{"compound": "AuInTe₄", "space_group": "C2/m, monoclinic", "system": "biaxially strained by +3% in the (001) plane, cell otherwise fixed", "method": "LDA", "mean density of states in a window of roughly ±0.2 eV centred on E_F [states/eV per atom]": 0.541}
{"compound": "Al2NP", "space_group": "P-4m2", "system": "-0.8% uniaxial strain along [100]", "method": "HSE06", "remark": "doubtful: the average over energy may be far from the value at the Fermi level itself, and can even change the other way", "mean density of states in a window of roughly ±0.2 eV centred on E_F [states/eV per atom]": 0.052}
{"compound": "YZn₂Si₂", "space_group": "C2/m, monoclinic", "method": "LDA", "mean density of states in a window of roughly ±0.2 eV centred on E_F [states/eV per atom]": 0.327, "direction-averaged Drude plasma frequency [eV]": 5.869, "bulk resistivity × MFP, directional mean [10⁻¹⁶ Ω m²]": 12.46}
{"compound": "TiNbRu₂", "space_group": "Cmcm, orthorhombic", "method": "HSE06", "remark": "doubtful: the average over energy may be far from the value at the Fermi level itself, and can even change the other way", "mean density of states in a window of roughly ±0.2 eV centred on E_F [states/eV per atom]": 0.562}
{"compound": "Y2ScCu3", "space_group": "P4/mmm", "method": "r²SCAN", "mean density of states in a window of roughly ±0.2 eV centred on E_F [states/eV per atom]": 0.574, "direction-averaged Drude plasma frequency [eV]": 5.057, "Drude ħω_p (ab-plane component) [eV]": 5.273, "intraband plasma energy for polarisation parallel to the c axis [eV]": 4.593, "bulk resistivity × MFP, directional mean [10⁻¹⁶ Ω m²]": 11.21, "ρλ perpendicular to the c-axis [10⁻¹⁶ Ω m²]": 10.38}
{"compound": "L10 AuCu", "space_group": "P4/mmm, tetragonal", "system": "under uniaxial strain of -2% in the [100] direction", "method": "rMS-RPBEl", "mean density of states in a window of roughly ±0.2 eV centred on E_F [states/eV per atom]": 0.262, "average v_F [10⁵ m/s]": 10.05, "uniaxial stress (tension positive) [GPa]": -2.976}
{"compound": "PbSi₃C₆", "space_group": "Cm, monoclinic", "system": "at 10 gigapascals", "method": "GFN1-xTB (tight binding)", "mean density of states in a window of roughly ±0.2 eV centred on E_F [states/eV per atom]": 0.217}
{"compound": "IrPt₄", "space_group": "I4/m, tetragonal", "system": "under uniaxial strain of +2% in the [110] direction", "method": "r²SCAN", "mean density of states in a window of roughly ±0.2 eV centred on E_F [states/eV per atom]": 1.455, "ΔE vs. the undeformed cell [meV atom⁻¹]": 3.786, "uniaxial stress (tension positive) [GPa]": 3.720}
{"compound": "TiPd2Cd", "space_group": "P4/mmm", "method": "HISS", "mean density of states in a window of roughly ±0.2 eV centred on E_F [states/eV per atom]": 0.475, "average v_F [10⁵ m/s]": 5.293}
{"compound": "Ta5Rh", "space_group": "C2/m", "method": "r2SCAN+rVV10", "mean density of states in a window of roughly ±0.2 eV centred on E_F [states/eV per atom]": 0.548}
{"compound": "CuAl2-type Fe₂B", "system": "at 8 gigapascals", "measured": "Fe2B (tetragonal CuAl2-type, I4/mcm) at ambient pressure: ordered moment = 1.9 μB (for Fe)", "method": "optB88-vdW", "mean density of states in a window of roughly ±0.2 eV centred on E_F [states/eV per atom]": 0.773, "spin polarisation near the Fermi level [%]": -17.86, "maximum local spin moment [Bohr magnetons]": 1.802}
{"compound": "Nb₂ZnC", "space_group": "P6₃/mmc, hexagonal", "system": "(101̄0) plane strained biaxially by +2%", "method": "r²SCAN", "mean density of states in a window of roughly ±0.2 eV centred on E_F [states/eV per atom]": 0.321, "ΔE vs. the undeformed cell [meV atom⁻¹]": 10.22, "average in-plane normal stress (+ tensile, − compressive) [GPa]": 5.717}
{"compound": "In₂PdNi", "space_group": "P4/mmm, tetragonal", "system": "+4.5% [001]/[100] shear strain", "method": "SCAN+rVV10", "mean density of states in a window of roughly ±0.2 eV centred on E_F [states/eV per atom]": 0.373, "average v_F [10⁵ m/s]": 8.337, "ΔE vs. the undeformed cell [meV atom⁻¹]": 7.313, "stress in shear [GPa]": 3.119}
{"compound": "CuGeP₂", "space_group": "I4̄2d, tetragonal", "method": "MN15-L", "mean density of states in a window of roughly ±0.2 eV centred on E_F [states/eV per atom]": 0.501}
{"compound": "Mo₂VRh", "space_group": "P4/mmm, tetragonal", "method": "rVV10", "mean density of states in a window of roughly ±0.2 eV centred on E_F [states/eV per atom]": 1.133, "average v_F [10⁵ m/s]": 2.808}
{"compound": "Ca₂PdSn", "space_group": "P4/mmm, tetragonal", "method": "HISS", "remark": "doubtful", "mean density of states in a window of roughly ±0.2 eV centred on E_F [states/eV per atom]": 0.317, "average v_F [10⁵ m/s]": 7.478}